Calculated properties

Compound; Symmetry; Functional; Result; observed
CsPd3S4; P6/mmm; r2SCAN; volume 26.9 Å³ per atom; -
Cs2KGdH6; Fm-3m; PBE; theoretical band gap 2.09 eV; -
RbCuMn3S4; Ima2; PBE; volume 24.6 Å³ per atom; -
MgFe2O4; Cmcm; HSE06; energy of formation -1.98 eV per atom; MgFe2O4 (magnesioferrite, Fd-3m): formation enthalpy = -1440 kJ/mol (298 K)
MgRuIrSi; F-43m; r2SCAN; "shear modulus 112 GPa; Young's modulus 289 GPa"; -
Y5CAs3; P63/mcm; r2SCAN; volume 21.8 Å³ per atom; -
Cu(OH)F; Pc; r²SCAN+rVV10; "density 4.67 g/cm³; cohesive energy 3.87 eV/atom"; -
N2S4O4; P1; PBE+D3; theoretical band gap 1.87 eV; -
HgTe; P2/c; r²SCAN+rVV10; volume 31.0 Å³ per atom; HgTe (F-43m): volume = 33.85 Å³/atom (diffraction)
SmPb2Sn; P4/mmm; PBEsol; energy to lift an f electron into the empty bands, in the Hubbard-I limit 6.2 eV; -
Y6PdI10; P-1; r²SCAN+rVV10; volume 36.8 Å³ per atom; -
K3AsTe4; Pnma; r²SCAN+rVV10; net moment 0.00 μB per atom; -